Simulation summary

We ran vdW-DF-cx on ZrW2TaSi4 (C2/m) (remark: doubtful: it includes the strain energy of another functional's geometry) and found that its energy of formation is -0.11 eV/atom.
When C24H15F6O8NS8 (P-1) is calculated with r2SCAN+D3(BJ), the hole mass (harmonic mean over directions) is 1.827 m_e.
When Ce2AgAuSi2 (P3m1) is calculated with mBEEF (remark: doubtful: the run may have ended in a false, metastable or unconverged electronic or spin state), the net moment is 0.35 μB/atom.
When Ru3Pt2Ni (P3m1) is calculated with r²SCAN, the volume is 13.7 Å³/atom.
Measurements on unstrained S (orthorhombic, Fddd) find a refractive index of 2.04 (at 589 nm, anisotropic crystal). When rhombohedral sulfur (R-3, no. 148) (-2.25% biaxial strain in the (11-20) plane) is calculated with HSE06+D3, the onset of strong absorption (10 per μm) is 4.303 eV, the reflectance at 589 nm is 14.43 %, the refractive index at 589 nm is 2.225, the extinction coefficient at 589 nm is 0.000, the refractive index at 193 nm is 2.053 and the extinction coefficient at 193 nm is 0.917.
When tetragonal Hf2Sn (I4/mmm, no. 139) is calculated with HSE06, the computed band gap is 0.00 eV.
When orthorhombic PtNO2F6 (Cmmm, no. 65) is calculated with rev-vdW-DF2, the density of states within about 0.2 eV of the Fermi level is 0.708 states/eV per atom, the spin polarisation near the Fermi level is -71.43 % and the largest spin moment on one atom is 0.454 μB.
When tetragonal Ca2NiO3F (P4/nmm, no. 129) is calculated with r2SCAN+rVV10, the volume is 11.7 Å³/atom.
We ran PBEsol on Sc2In2BN5 (R3m) (at 20 GPa) and found that its lattice constant a is 3.048 Å, its lattice constant c is 36.50 Å, its density is 6.790 g/cm³, its mean distance to the nearest neighbour is 2.107 Å and its mean distance from the B site to its 6 nearest neighbours is 1.971 Å.
We ran r²SCAN on orthorhombic YAlGeO5 (Pbam, no. 55) and found that its mean electron mass is 0.49 m_e.
We ran HSE06 on VCrPt6 (P-6m2) and found that its density of states within about 0.2 eV of the Fermi level is 0.662 states/eV per atom, its spin polarisation near the Fermi level is 47.48 % and its largest spin moment on one atom is 3.499 μB.
When PbHfO3 (Pbam) is measured, the volume is 14.12 Å³/atom (diffraction). When hexagonal PbHfO3 (lead hafnate) (P6_3/mmc, no. 194) is calculated with PBEsol, the volume is 14.4 Å³/atom.
When Cu8SnGe (P422) (+1% uniaxial strain along [110]) is calculated with PET-OMat-S (machine-learned potential), the energy relative to the unstrained cell is 0.426 meV/atom and the uniaxial stress, positive in tension is 0.944 GPa.
We ran MS2 on trigonal HfMoNb (P3m1, no. 156) (remark: doubtful: it includes the strain energy of another functional's geometry) and found that its energy relative to the P4/nmm structure is 34.19 meV/atom.
We ran rev-vdW-DF2 on MnPdPtO6 (P-31m) (remark: not the ground state) and found that its largest spin moment on one atom is 2.885 μB and its energy relative to the P312 order is 11.20 meV/atom.
As measured, Cd0.25Zn0.75S (alloy, P63mc) has a band gap of 3.2 eV (film, optical absorption). When tetragonal CdZn3S4 (I-42m, no. 121) is calculated with HSE06, the computed smallest direct gap is 2.899 eV.